DFT results

Q: What does DFT-r2SCAN give for a 2D sheet of CoC<sub>4</sub>N<sub>2</sub>H<sub>4</sub>Cl<sub>2</sub> in No. 65 (number of layers: 3)?
A: The largest atomic spin magnetic moment is 2.611 μB.

Q: What does DFT-HSE06 give for a neutral Ti antisite on the Ta site in Sr<sub>2</sub>TiTaO<sub>6</sub> in No. 225 (cell size N<sub>atoms</sub> = 40)?
A: The density of states N(E) averaged over approximately E<sub>F</sub> ± 0.4 eV is 0.169 states/eV per atom.

Q: What does DFT-r2SCAN give for a 2D sheet of CoAlCl<sub>6</sub>?
A: The ionisation energy is 7.54 eV.

Task: estimate the DFT-r2SCAN result for a Nb<sub>3</sub>Ge<sub>2</sub>(1 0 0) slab in No. 127 (film thickness 6.8 Å).
Answer: avg. NN distance r<sub>NN</sub> 2.624 Å, slab thickness between the outermost nuclei 5.510 Å and smallest interatomic separation 2.599 Å

As measured, TiN (Fm-3m) has a volume of 9.49 Å³/atom (diffraction).
Q: What does MACE-MPA-0 (machine-learned potential) give for TiN in P-62m?
A: The atomic volume is 10.5 Å³ per atom.

Q: What does OFR2 give for W substituting for Nb (5-fold site) in Ba2Nb5O9 in P4/mmm (1 in 10) (remark: doubtful)?
A: The density of states N(E) averaged over approximately E<sub>F</sub> ± 0.4 eV is 0.216 states/eV per atom.

Q: What does PET-OMat-S (machine-learned potential) give for a neutral Si antisite on the Co site in CoAlSi in No. 11 (36 atoms per supercell, pure elements as reference)?
A: The E<sub>f</sub> is 2.33 eV.

Q: What does DFT-PBEsol give for Sc<sub>2</sub>IrPt<sub>3</sub> in No. 166?
A: The elastic stiffness constant C<sub>33</sub> is 359.8 GPa, the elastic stiffness constant C<sub>44</sub> is 80.12 GPa, the maximum zone-centre vibrational frequency of the computational cell is 268.9 1/cm, the Poisson's ratio (Hill) is 0.310, the longitudinal wave velocity of the polycrystalline aggregate is 4.830 km s⁻¹ and the transverse sound velocity v<sub>t</sub> of the polycrystalline aggregate is 2.535 km s⁻¹.

Q: What does SevenNet-l3i5 (machine-learned potential) give for Sb substituting for Te in Pb4SSe2Te in P2/m (1 in 4)?
A: The substitution energy is 0.93 eV.

Task: estimate the DFT-HSE06 result for MgHgZn<sub>2</sub>Te<sub>4</sub> in No. 82.
Answer: atomic volume 31.6 Å³ per atom

Q: What does DFT-PBEsol give for an O-for-N substitution in Ca<sub>2</sub>CoNiN<sub>2</sub> in No. 136 (1 out of 8)?
A: The density of states N(E) averaged over approximately E<sub>F</sub> ± 0.4 eV is 0.489 states/eV per atom, the DOS spin polarization near E<sub>F</sub> is -0.90 %, the total spin magnetic moment of the cell is 3.404 μB and the largest atomic spin magnetic moment is 1.102 μB.

Experiment gives HfO2 (P21/c) a band gap of 5.31 eV (monoclinic, powder, 300 K, diffuse reflectance).
Task: estimate the WC result for monoclinic HfO2 in P21/c.
Answer: theoretical largest energy gap near the Fermi level 3.943 eV and theoretical electronic gap between occupied and empty levels 3.943 eV

Task: estimate the DFT-r2SCAN result for a S-for-Ga substitution (3-fold site) in FeGa<sub>3</sub> in No. 136 (1 out of 24) (remark: doubtful).
Answer: theoretical electronic gap between occupied and empty levels 0.091 eV

Q: What does HSE06+D3(BJ) give for Nb<sub>2</sub>W<sub>2</sub>S<sub>5</sub>Se<sub>3</sub> in No. 6?
A: The density of states N(E) averaged over approximately E<sub>F</sub> ± 0.4 eV is 0.338 states/eV per atom.

Q: What does r²SCAN+SOC give for a neutral Rh antisite on the Zn site in NbRhPtZn in No. 119 (cell size N<sub>atoms</sub> = 32)?
A: The density of states N(E) averaged over approximately E<sub>F</sub> ± 0.4 eV is 0.414 states/eV per atom.

Task: estimate the DFT-PBEsol result for a (100) slab of LaAg<sub>2</sub>Zn<sub>2</sub> (slab thickness of about 8 Å, surface indexed in the ordered cell).
Answer: work function φ 3.64 eV

Task: estimate the DFT-HSE06 result for a Hf-for-Nb substitution (site 1 of 2) in NbIr in No. 51 (1 out of 12).
Answer: density of states N(E) averaged over approximately E<sub>F</sub> ± 0.4 eV 0.679 states/eV per atom

Q: What does SG4 give for a neutral Nb antisite on the W site (site 2 of 3) in NbW<sub>7</sub> in No. 166 (in the niobium-rich limit, using a cell of 32 atoms) (remark: doubtful: it includes the strain energy of another functional's geometry)?
A: The E<sub>f</sub> is -0.29 eV.

Q: What does DFT-r2SCAN give for Zr2NiGe2 in C2/m?
A: The density of states N(E) averaged over approximately E<sub>F</sub> ± 0.2 eV is 0.510 states/eV per atom.

Q: What does DFT-r2SCAN give for a Pb-for-In substitution in L12 Pt<sub>3</sub>In (25% Pb doping)?
A: The unit-cell parameter a is 4.034 Å, the average distance from the dopant site to its 12 nearest neighbors is 2.880 Å and the change in average atomic volume is 1.505 %.

Q: What does DFT-PBEsol give for an Y-for-Ru substitution in RuSn<sub>2</sub> in No. 140 (1 out of 8)?
A: The density of states N(E) averaged over approximately E<sub>F</sub> ± 0.4 eV is 0.583 states/eV per atom.

Task: estimate the DFT (LDA) result for P substituting for Se in CdZn4S4Se in I-4m2 (1 in 5) (remark: doubtful: it includes the strain energy of another functional's geometry).
Answer: substitution energy 1.99 eV

Q: What does DFT-PBEsol give for CoPTe in No. 29?
A: The θ<sub>D</sub>^el is 474.1 K.

Q: What does DFT-PBEsol give for BeCd<sub>2</sub>SeTe<sub>2</sub> in No. 119?
A: The m<sub>h</sub>* (harmonic average over directions) is 0.211 m_0, the G<sub>Hill</sub> is 19.90 GPa, the Hill-averaged Young's modulus is 52.73 GPa, the elastic stiffness constant C<sub>11</sub> is 79.46 GPa and the elastic stiffness constant C<sub>12</sub> is 26.12 GPa.

Q: What does DFT-r2SCAN give for the (100) surface of Ti5In2Sb in I4/mmm (8.3 Å film)?
A: The theoretical band-gap energy is 0.00 eV.

Task: estimate the DFT-r2SCAN result for Hf substituting for Ta (site 1 of 2) in Ta4InC2P in P-6m2 (1 in 16).
Answer: unit-cell parameter a 3.244 Å, lattice constant c 12.90 Å, average distance from the dopant site to its 3 nearest neighbors 2.264 Å and change in average atomic volume 0.608 %

Task: estimate the DFT-HSE06 result for a Pb-for-Zn substitution in stannite Cu<sub>2</sub>ZnGeSe<sub>4</sub> (1 out of 4).
Answer: theoretical electronic gap between occupied and empty levels 0.157 eV

Task: estimate the DFT-r2SCAN result for a KAu<sub>3</sub>Sn<sub>3</sub>(1 0 0) slab in No. 59 (film thickness 9.3 Å).
Answer: E<sub>surf</sub> 0.49 J/m^2

Q: What does DFT-r2SCAN give for a C-for-Sn substitution in Si<sub>5</sub>Ge<sub>4</sub>Sn in No. 8 (1 out of 5)?
A: The unit-cell parameter a is 13.07 Å, the b-axis length is 3.942 Å, the lattice constant c is 9.659 Å, the average distance from the dopant site to its 4 nearest neighbors is 2.092 Å and the change in average atomic volume is -3.134 %.

Task: estimate the DFT-PBEsol result for neutral interstitial O in CrMn<sub>2</sub>C in No. 63 (24 atoms per supercell, pure elements as reference).
Answer: E<sub>f</sub> -0.10 eV

Q: What does r²SCAN+SOC give for a Hf<sub>2</sub>TaC<sub>2</sub>N(11-20) slab in No. 156 (film thickness 9.6 Å)?
A: The theoretical band-gap energy is 0.00 eV.

Q: What does DFT-HSE06 give for a SrMgAg(1 0 0) slab in No. 129 (film thickness 4.5 Å) (remark: doubtful)?
A: The work function φ is 2.52 eV.